Compound	Symmetry	System	Theory	Remark	Result	expt.
sodium iron arsenide	#129	-	r2SCAN	-	largest phonon frequency in the Brillouin zone 262 cm⁻¹; average phonon frequency 167 cm⁻¹; Debye temperature from the mean phonon frequency 321 K; widest gap in the phonon density of states 0 cm⁻¹; vibrational zero-point energy 31.1 meV/atom; constant-volume specific heat capacity at 298 K 0.459 kJ/(kg K)	-
NbVF<sub>6</sub>	#2	-	r²SCAN+U and HSE06	-	ε<sub>∞</sub> 2.87; phonon contribution to the static permittivity 2.57; refractive index (RI) 1.69; double refraction 0.062; optical reflectivity at photon energies below E<sub>g</sub> 0.066; electronic part of the polarisability (α<sub>el</sub>) 10.6 Å³ per formula unit	-
germanium(IV) sulfate	#15	T/K = 300	r²SCAN+rVV10	-	phonon thermal conductivity (κ<sub>ph</sub>) 2.9 W/(m K); k<sub>L</sub> (no isotope scattering) 2.9 W/(m K); lattice thermal conductivity including grain-boundary scattering (100 nm grains) 2.3 W/(m K); thermal diffusivity of the lattice 1.4 mm²/s; constant-volume volumetric heat capacity ρc_v 2.00 MJ/(m³ K); specific-heat-weighted anharmonic phonon linewidth in percent of frequency 2.8	-
GaSi<sub>3</sub>C<sub>3</sub>N	#6	-	r2SCAN	-	formation energy -0.41 eV per atom	-
C<sub>2</sub>H<sub>7</sub>N<sub>4</sub>NaO<sub>2</sub>	#62	-	r²SCAN+rVV10	has imaginary modes; without LO-TO splitting	top zone-centre optical mode 3578 cm⁻¹	-
KCdAu<sub>3</sub>(CN)<sub>6</sub>	#149	-	r2SCAN	-	square root of the per-axis mean-square displacement (MSD) of K at 298 K 0.189 Å; square root of the per-axis mean-square displacement (MSD) of Cd at 298 K 0.148 Å; square root of the per-axis mean-square displacement (MSD) of Au at 298 K 0.176 Å; square root of the per-axis mean-square displacement (MSD) of C at 298 K 0.176 Å; square root of the per-axis mean-square displacement (MSD) of N at 298 K 0.189 Å	-
PdF4	Fdd2	-	r2SCAN	signs depend on the cell's orientation	Pockels tensor component r<sub>51</sub> (electronic part) 6.84 pm/V; Pockels tensor component r<sub>13</sub> (electronic part) 5.02 pm/V; Pockels tensor component r<sub>42</sub> (electronic part) 5.06 pm/V; Pockels tensor component r<sub>23</sub> (electronic part) 3.68 pm/V; Pockels tensor component r<sub>33</sub> (electronic part) -0.34 pm/V	-
stenonite (Sr<sub>2</sub>Al(CO<sub>3</sub>)F<sub>5</sub>)	-	-	r2SCAN	-	E<sub>hull</sub> 0.0 meV/atom; atomization energy per atom 5.72 eV per atom; theoretical density 3.85 g/cm3	density = 3.86 g/cm³ (stenonite, monoclinic)
AlTaS<sub>4</sub>	#10	-	r²SCAN + SOC	The undoped crystal's own electrons and holes change the coefficient by 10 μV/K or more up to 10¹⁸ per cm³ at 300 K, up to 10²⁰ at 600 K and up to 10²⁰ at 900 K, and the second set's often at heavier doping and lower temperature too. Those values, of which some even have their sign reversed, hang on the gap, and on giving electrons and holes the same relaxation time. r2SCAN usually makes a gap too narrow. HSE06 gives these bands a gap of 0.55 eV	undoped conductivity σ divided by scattering time τ at 300 K 0.071 ×10¹⁸ per Ω m s; undoped conductivity σ divided by scattering time τ at 600 K 1.4 ×10¹⁸ per Ω m s; undoped conductivity σ divided by scattering time τ at 900 K 4.9 ×10¹⁸ per Ω m s	-
neodymium diselenide	#14	-	r²SCAN+rVV10	-	mean on-site interatomic force constant (IFC) for Nd 109 N/m; mean on-site interatomic force constant (IFC) for Se 98 N/m	-
A15 niobium-tin	-	-	r2SCAN	-	formation energy -0.23 eV per atom	NbSn0.3333 (alloy, Pm-3n): formation enthalpy = -21.59 kJ/mol (298 K, Knudsen effusion mass spectrometry at high temperature)
Cu<sub>2</sub>ZnSiSe<sub>3</sub>S	#8	-	r2SCAN	-	shortest Si–S distance 2.17 Å; shortest Cu–S distance 2.26 Å; shortest Si–Se distance 2.30 Å; shortest Zn–S distance 2.38 Å	-